Lu2ZrO5, (001) film, about 11 Å thick (on the ordered crystal's own axes), with Sc for the outermost Lu / MS1 / ionization potential: 5.14 eV
LiAgCu16 [C2/m] / r2SCAN+SOC / computed band gap: 0.00 eV
reidite (ZrSiO4) [I41/a], V substituting for Si, 1 in 4 / DD-r2SCANH / computed widest gap near the Fermi level: 3.880 eV / computed gap between filled and empty levels: 3.880 eV / net spin moment of the cell: 1 μB / largest spin moment on one atom: 0.809 μB [experiment: undoped ZrSiO4 (I41/amd): band gap 7.1 eV (estimate from synchrotron-excited luminescence spectra)]
BaSrCl4 [R-3m] / r²SCAN / hole mass (harmonic mean over directions): 1.285 m_e
hexagonal Ti4AlSiC2 [P-6m2], (11-20) slab, 7.6 Å thin film / r²SCAN / density of states within about 0.2 eV of the Fermi level: 0.544 states/eV per atom
GaS [R-3m], Co substituting for Ga, 1 in 14 / rVV10 / substitution energy: 1.58 eV
β-lithium orthotantalate [C2/c], tin replacing tantalum (Sn(Ta)), substituted fraction x = 1/4 / vdW-DF / computed widest gap near the Fermi level: 4.189 eV / computed gap between filled and empty levels: 0.000 eV [experiment: undoped Li3TaO4 (C2/c): smallest direct gap 4.85 eV (diffuse reflectance)]
Sc2Ti2Ni8AlGa3 [Cm] / SevenNet-0 (machine-learned potential) / shear modulus (Hill average): 36.14 GPa / Young's modulus (Hill average): 99.58 GPa / highest zone-centre vibration of the computed cell: 327.4 cm⁻¹ / energy of mixing from ScTiNi4Al2 and ScTiNi4Ga2 in the P-6m2 structure: -0.995 meV/atom / Poisson's ratio (Hill average): 0.378 / longitudinal speed of sound in a polycrystal: 5.273 km/s